DFT results

When ordered Al0.5Ga1.5NAs (space group P3m1) is calculated with r²SCAN-L, the near-Fermi-level density of states (DOS, window half-width ≈ 0.2 eV) is 0.075 states/eV per atom.
When rubidium dibromoiodide (RbIBr2) (space group R-3m) (keeping the KIBr2 lattice) is calculated with DD-RSH-CAM, the calculated bandgap energy is 4.59 eV.
We ran DFT (PBEsol) on antiperovskite InSc3N (-3.6% axial strain along [110] at fixed cross-section) and found that its near-Fermi-level density of states (DOS, window half-width ≈ 0.2 eV) is 0.438 states/eV per atom, its E(ε) − E(0) is 17.54 meV atom⁻¹ and its uniaxial stress (tension positive) is -9.510 GPa.
We ran BEEF-vdW on AlInS3 (space group C2/m) and found that its cell volume per atom is 25.2 Å³ per atom.
When TiSi2C3 (space group P63mc) is calculated with ωB97X, the calculated bandgap energy is 6.33 eV.
We ran DFT (PBEsol) on wurtzite AlSb (space group P63mc) and found that its cell volume per atom is 29.2 Å³ per atom. When AlSb (F-43m) is measured, the volume is 28.86 Å³/atom (diffraction).
We ran HISS on GaTi5 (space group Cmmm) and found that its lowest zone-center optical phonon frequency (negative if imaginary) is 165.6 cm-1.
We ran vdW-DF-cx on W2IrPt (space group I4/mmm) and found that its formation energy from the elements is -0.25 eV/atom.
When Be2HF3 (space group C2) is calculated with DFT (PBEsol), the hole effective mass m_h* harmonically averaged over directions is 1.871 m_e, the Hill-averaged shear modulus G_H is 15.88 GPa, the aggregate Young's modulus Y (VRH) is 34.38 GPa, the highest Gamma-point phonon wavenumber of the calculated cell is 1969 cm-1, the mixing energy relative to BeH2 and BeF2 in the I-42d structure is 32.00 meV atom⁻¹ and the Hill-averaged Poisson ratio is 0.083.
When NbSi5C4Ge2 (space group P3m1) is calculated with hybrid DFT (HSE06), the near-Fermi-level density of states (DOS, window half-width ≈ 0.4 eV) is 0.239 states/eV per atom.
We ran MACE-MPA-0 (machine-learned potential) on Zr2TiBa3O9 (space group P-3m1) (remark: without LO-TO splitting) and found that its highest Γ-point phonon frequency is 749 cm-1.
When AlIn2Hf3 (space group P4/mmm) is calculated with rMS-RPBEl, the formation energy from the elements is -0.28 eV/atom.
We ran AM05 on Mn9CoPt2 (space group P-3m1) (remark: not the ground state; doubtful: it includes the strain energy of another functional's geometry) and found that its formation energy from the elements is -0.06 eV/atom.
We ran PET-OMAD-S (machine-learned potential) on In4As3Bi (space group Amm2) and found that its Hill-averaged shear modulus G_H is 19.89 GPa, its aggregate Young's modulus Y (VRH) is 52.18 GPa, its Hill-averaged Poisson ratio is 0.311, its longitudinal sound speed in the polycrystalline material is 3.457 km/s, its polycrystalline shear wave velocity is 1.809 km/s and its Debye temperature Θ_D from the average sound velocity is 192.8 K.
When AuAg3CsRbAs2 (space group Cm) (keeping the RbCsAg3AuP2 lattice) is calculated with DFT (r2SCAN), the average nearest-neighbor distance ⟨d_NN⟩ is 2.707 Å and the mean distance between the arsenic site and the 4 closest atoms is 2.375 Å.
We ran TASK on MgBa2Se2I2 (space group I4/mmm) and found that its m_e* is 0.53 m_e.
When AlZn2Y3Mg3 (space group P-62m) is calculated with DFT (LDA), the cell volume per atom is 21.6 Å³ per atom.
We ran hybrid DFT (HSE06) on Co4Si (space group I4/m) (uniaxially strained by -1.5% along [001]) and found that its near-Fermi-level density of states (DOS, window half-width ≈ 0.2 eV) is 0.232 states/eV per atom, its spin polarization around the Fermi energy is 16.36 %, its maximum site-projected spin moment is 1.820 μB, its E(ε) − E(0) is 0.908 meV atom⁻¹ and its uniaxial stress (tension positive) is -1.623 GPa.
We ran MACE-MPA-0 (machine-learned potential) on BiNa2KBr6 (space group R3) (-0.8% isotropic strain within the (0001) plane) and found that its lowest zone-center optical phonon frequency (negative if imaginary) is 39.37 cm-1.
When Cr5Cu (space group Cmmm) is calculated with hybrid DFT (HSE06), the lowest zone-center optical phonon frequency (negative if imaginary) is 134.8 cm-1.
We ran r²SCAN0 on AlLi2NaF6 (space group R-3) and found that its calculated bandgap energy is 11.55 eV.
When AuMgP (space group P4/nmm) is calculated with DFT (PBEsol), the near-Fermi-level density of states (DOS, window half-width ≈ 0.2 eV) is 0.114 states/eV per atom.
When GaRhRuHf (space group F-43m) is calculated with HSEsol, the lowest zone-center optical phonon frequency (negative if imaginary) is 182.8 cm-1.
We ran DFT (PBEsol) on VBa2O4 (space group I4/mmm) and found that its polycrystalline shear wave velocity is 2.953 km/s and its Debye temperature Θ_D from the average sound velocity is 403.3 K.